Calculated properties

r²SCAN+rVV10 gives InGeTe3 [R-3, #148] a density of 5.95 g/cm³ and a cohesive energy of 3.11 eV/atom.
r2SCAN meta-GGA predicts that Pt4Au5P [Cmmm] has a theoretical band gap of 0.00 eV.
r²SCAN+rVV10 gives IrSb2O5 [P2_1/c, #14] (remark: the magnetic order is undecided) a magnetic moment of 0.03 μB per atom.
r2SCAN meta-GGA predicts that SrGa2GeSiO8 [P2_1/c, #14] has a magnetic moment of 0.00 μB per atom.
HSE06 hybrid DFT predicts that SrYAlTiO6 [Pc, #7] has a theoretical least direct gap of 4.87 eV and a theoretical band gap with spin-orbit coupling of 4.86 eV.
r2SCAN meta-GGA predicts that Cu3RuO4 [Cmmm, #65] has a formation energy of -0.70 eV per atom.
r2SCAN meta-GGA predicts that LaCmAu2 [P2_1/m, #11] has a density of 12.28 g/cm³, an energy above competing phases of 17 meV/atom, a cohesive energy of 4.48 eV/atom and a states at Fermi level of 0.71 per eV per atom.
r²SCAN+rVV10 gives GeO [Cmcm] (no spin) a density of 4.59 g/cm³ and a cohesive energy of 4.51 eV/atom.
r²SCAN+rVV10 gives CrTe [P4/nmm, #129] a formation energy of -0.16 eV per atom.
r2SCAN meta-GGA gives Ti3VO5 [Cm, #8] a volume of 10.1 Å³ per atom.
r²SCANh gives LiReO4 [P63mc] a volume of 24.9 Å³ per atom. As measured, LiReO4 (P-1) has a volume of 14.47 Å³/atom (diffraction).
r²SCAN+DMFT at 600 K with a fixed double counting gives SrNiN [P4_2/mmc, #131] (double counting: fixed, bands: r2scan, kelvin: 600) a magnetic ions' share of the states at the poorer edge of the gap by DMFT, taken as 0 if there is no gap or a wide band sets it of 0.00 %.
DFT (PBEsol) predicts that HfTa2N4H2 [R-3m, #166] has a bulk modulus of 103 GPa.
r2SCAN meta-GGA predicts that Ca2YP [Ibam, #72] has a formation energy of -0.84 eV per atom.
r2SCAN meta-GGA predicts that La5Ni2As [I4/mcm, #140] has a density of 6.94 g/cm³, an energy above competing phases of 75 meV/atom, a cohesive energy of 4.52 eV/atom and a states at Fermi level of 0.99 per eV per atom.
the learned potential PET-MAD, at its own relaxed structure and not DFT's gives SrTe2 [P4/mbm] a volume in a learned potential, at its own relaxed structure of 35.69 Å³ per atom, a formation energy in a learned potential, at its own relaxed structures of -1.327 eV per atom and an energy above rivals in a learned potential, at its own relaxed structures of 58 meV per atom.